Calculated properties

| crystal | space group | system | method | remark | calculated band gap [eV] | observed |
|---|---|---|---|---|---|---|
| Ba2SiOSe3 | P21/m | - | GGA-PBEsol | - | 2.3 | - |
| Co2W | C2/m | at 6 GPa | HISS | - | 0.0 | - |
| Pt2Co3Mo3 | Pmm2 | - | HSE06 | - | 0.0 | - |
| PbSnS2 | P4/mmm | - | rev-vdW-DF2 | - | 0.0 | PbSnS2 (Pnma): optical gap 1.05 eV |
| CuP2CrSe6 | C2 | - | HSE06 | - | 1.4 | - |
| SnRh2U2 | P4/mbm | +1.5% biaxial strain in the (001) plane | GGA-PBEsol | - | 0.0 | unstrained SnRh2U2 (P4/mbm): band gap 0 eV (metallic, no gap) |
| Cu3Ru2Mo3 | R32 | - | HISS | - | 0.0 | - |
| In5SbAs4 | I4/mmm | at 1 GPa | r2SCAN-L | - | 0.0 | - |
| SnIn2F4 | I4/mmm | - | r2SCAN+rVV10 | - | 0.5 | - |
| CdLi2SiS2Se2 | Cc | +0.75% biaxial strain in the (001) plane | HSE12 | - | 3.3 | - |
| 1T-PtS2 | - | - | DD-PBE0 | - | 1.0 | band gap 0.95 eV |
| LuHO2 | P21/m | on the lattice of DyHO2 | HSEsol | - | 5.2 | - |
| PbBaNCl | Pmm2 | at 6 GPa | vdW-DF3-opt1 | - | 0.0 | - |
| cubic quadruple perovskite Mn7SrO12 | - | -2% biaxial strain in the (001) plane | r²SCAN | - | 0.0 | - |
| perovskite TiCdO3 | Pnma | -0.8% uniaxial strain along [001] | HSE06 | - | 3.7 | unstrained TiCdO3 (Pnma): band gap 2.8 eV (powder, diffuse reflectance) |
| CdZnMg4O6 | C2 | - | TASK | - | 3.7 | - |
| XeN2O4F2 | P-1 | - | SCAN+rVV10 | - | 2.6 | - |
| delta-VPO5 | - | +2% uniaxial strain along [001] | HSE06 | - | 3.4 | - |
| K5RbAs2 | P3m1 | - | GGA-PBEsol | doubtful: the gap is so narrow that the bands may be crossed or inverted | 0.1 | - |
| C16H12Te2 | P21/c | - | mBEEF | - | 1.3 | - |
| Ga2ZnAsPO7 | R3 | - | AM05 | - | 2.5 | - |
| C6Br6 | P21/c | -1.5% biaxial strain in the (100) plane | LDA | - | 2.4 | - |
| Tl2GeSe3 | P-1 | - | r²SCAN | - | 1.1 | band gap 1.7 eV (triclinic) |
| cubic AlLaO3 | - | - | HSE06 | - | 4.9 | AlLaO3 (perovskite): band gap 5.6 eV (d-state bandgap) |
| rock-salt CdS | - | - | HSE06 | - | 1.2 | CdS (P63mc): band gap 2.4 eV (bulk) |
| Pb4CdTe2Se3 | Cm | - | HSE06 | - | 1.1 | - |
| MoZn5 | P-62m | - | PBEsol+DMFT | - | 0.0 | - |
| BiSbS4 | P1 | P1 order with 60% unlike pairs | HSE06+D3 | doubtful: the cells may differ in a second way, such as a distortion that only some of them made, so their differences needn't come from the stated change | 1.8 | - |
| KLaSn2O6 | I-42m | +2% biaxial strain in the (001) plane | r2SCAN+rVV10 | - | 2.1 | - |
| Ga3K2 | I4/mmm | - | evGW0@r2SCAN | - | 0.7 | - |
| AuCeGe | P63mc | -2.4% biaxial strain in the (11-20) plane | LDA | - | 0.0 | - |
| AuAgK2Rb2P2 | Pm | +1.5% biaxial strain in the (010) plane | HSE06 | - | 1.7 | - |